Computed values

| Formula | Symmetry | Method | Remark | Heat of formation [eV/atom] | experiment |
|---|---|---|---|---|---|
| TiCu | C2/m, No. 12 | DFT (LDA) | doubtful: it includes the strain energy of another functional's geometry | 0.1 | TiCu (P4/nmm): formation enthalpy = -22.2 kJ/mol (powder, calorimetry) |
| Eu₆AgIn | P-6m2, No. 187 | DFT (r2SCAN) | doubtful: it includes the strain energy of another functional's geometry | -0.2 | - |
| Al₃V₃As₈ | P-6, No. 174 | MACE-MPA-0 (machine-learned potential) | - | 0.0 | - |
| CdHgZn₂Te₄ | P3m1, No. 156 | DFT (PBE) | doubtful: it includes the strain energy of another functional's geometry | -0.3 | - |
| Ag2AlGaTe4 | I-4 | PBEsol+D3(BJ) | - | -0.2 | - |
| MnFePtCo | P4mm, No. 99 | TPSS | - | -0.1 | - |
| Zn₂AsI | R3m, No. 160 | DFT (LDA) | doubtful: it includes the strain energy of another functional's geometry | -0.3 | - |
| InSn | P6₃/mmc, No. 194 | PET-OMat-S (machine-learned potential) | doubtful: it relaxed to a cell whose proportions differ from the given one's by over 8% | 0.1 | - |
| Ti₂NiCu | P4/mmm, No. 123 | DFT (PBEsol) | - | -0.2 | - |
| TaNbW₂S₈ | Cmmm, No. 65 | DFT (LDA) | - | -0.8 | - |
| SnGeO₄ | Pnc2, No. 30 | SCAN | doubtful: it includes the strain energy of another functional's geometry | -1.8 | - |
| Ir2Ni2GeSi | P3m1 | PET-OMat-S (machine-learned potential) | - | -0.3 | - |